{"formula": "WTa5C2N4", "sg": "Cm", "xc": "PBEsol", "calculated energy gap [eV]": 0.00}
{"formula": "TaMoN2I2", "sg": "P-6m2", "xc": "PBE+D3(BJ)", "formation energy from the elements [eV per atom]": 0.09}
{"formula": "TiCdCu2Te4", "sg": "I-42m", "case": "+0.5% uniaxial strain along [110]", "xc": "PBE", "average lateral strain [%]": -0.177}
{"formula": "SiGe2N4", "sg": "R3m", "xc": "PET-MAD-S 1.6 (machine-learned potential)", "formation energy from the elements [eV per atom]": -0.39}
{"formula": "Ti2ZrPb3O9", "sg": "Pmm2", "case": "+1% biaxial strain in the (001) plane, other dimensions held", "xc": "PET-MAD-S 1.6 (machine-learned potential)", "E(ε) − E(0) [meV per atom]": 2.542, "average in-plane normal stress (+ tensile, − compressive) [GPa]": 2.948}
{"formula": "B2NAs", "sg": "P-4m2", "case": "on the lattice of B2NP", "xc": "PW91", "lowest q = 0 optical phonon frequency ν_opt (minus sign if imaginary) [cm-1]": 308.7}
{"formula": "AgMo", "sg": "Cmmm", "xc": "LDA", "formation energy from the elements [eV per atom]": 0.44}
{"formula": "InSc2Y2N5", "sg": "I4mm", "xc": "PW91", "calculated energy gap [eV]": 0.32}
{"formula": "TaS2", "case": "freestanding sheet, +2% biaxial strain in its plane", "xc": "CHGNet 0.3.0 (machine-learned potential)", "lowest q = 0 optical phonon frequency ν_opt (minus sign if imaginary) [cm-1]": 153.6}
{"formula": "Cu2Ni2Co", "sg": "R3m", "case": "+1.5% biaxial strain in the (0001) plane", "xc": "EAM (force field)", "atomic volume [Å³ per atom]": 11.5}
{"formula": "Ta3Hf2C5", "sg": "R-3m", "xc": "PET-OMat-S (machine-learned potential)", "remark": "without LO-TO splitting", "top zone-centre optical mode [cm-1]": 669}
{"formula": "ordered Zr0.2Ti0.8N", "sg": "Immm", "xc": "AM05", "atomic volume [Å³ per atom]": 9.9}
{"formula": "PdK2H4", "sg": "I4/mmm", "xc": "rSCAN", "calculated energy gap [eV]": 2.97}
{"formula": "Hf3Mg2Ba3As10", "sg": "Amm2", "xc": "PBE", "density ρ [g/cm^3]": 6.421, "mean nearest-neighbour distance [Å]": 2.695, "lattice parameter along the a axis [Å]": 6.343, "lattice parameter b [Å]": 15.81, "unit-cell edge length c [Å]": 9.000, "mean first-shell distance at the As site [Å]": 2.987}
{"formula": "TiWN2", "sg": "R-3m", "case": "at 1.5 GPa", "xc": "PBEsol", "D(E) averaged from about 0.2 eV below to about 0.2 eV above E_F [states/eV per atom]": 0.513, "mean magnitude of the group velocity on the Fermi surface [10⁵ m/s]": 6.150}
{"formula": "hexagonal-diamond Ge", "xc": "GFN1-xTB (tight binding)", "lowest q = 0 optical phonon frequency ν_opt (minus sign if imaginary) [cm-1]": 49.09}
{"formula": "Cu2InGaO4", "sg": "P-3m1", "case": "+2.4% biaxial strain in the (10-10) plane", "xc": "HSE03", "calculated energy gap [eV]": 1.23}
{"formula": "RuTiO3", "sg": "R3c", "xc": "GLLB-SC", "electron effective mass m* [m_0]": 1.88}
{"formula": "Be", "sg": "P63/mmc", "case": "+0.8% biaxial strain in the (0001) plane", "xc": "PBEsol", "atomic volume [Å³ per atom]": 8.0, "experiment": "unstrained Be (P63/mmc): volume = 8.11 Å³/atom (diffraction)"}
{"formula": "β-Ga2O3", "case": "+2.4% biaxial strain in the (001) plane, other dimensions held", "xc": "PBEsol", "mean nearest-neighbour distance [Å]": 1.888, "smallest first-neighbour distance of oxygen [Å]": 1.854, "d_max from O to its first coordination shell [Å]": 2.120}
{"formula": "IrP2", "sg": "P21/c", "xc": "PET-OMat-S+D3(BJ) (machine-learned potential)", "atomic volume [Å³ per atom]": 15.0}
{"formula": "GeS", "sg": "F-43m", "xc": "r2SCAN", "remark": "doubtful: it includes the strain energy of another functional's geometry", "E − E_rocksalt [meV per atom]": 300.2}
{"formula": "Al2PAs", "sg": "R3m", "case": "+0.5% biaxial strain in the (0001) plane", "xc": "LDA", "atomic volume [Å³ per atom]": 21.3}
{"formula": "hexagonal La2O3", "sg": "P-3m1", "case": "+1.5% biaxial strain in the (0001) plane", "xc": "HSE06@PBE", "calculated minimum direct band gap [eV]": 5.831, "experiment": "La2O3 (C-form, Ia-3): optical gap = 5.6 eV (film, onset of strong absorption, UV absorption edge)"}